Simulation summary

At the HSE06@PBE level, the (0001) facet of GaAlO$_3$ [R$\bar{3}$, No. 148] (17.7 Å slab) shows a theoretical band gap E$_g$ of 5.6 eV. In experiments on GaAlO3 (alloy, R-3c), the band gap is 6.45 eV (film, XPS energy-loss onset).

According to DFT (r2SCAN), the (100) facet of InAl$_2$Sb$_3$ [Imm2, No. 44] (4.4 Å slab) has a theoretical band gap E$_g$ of 1.6 eV.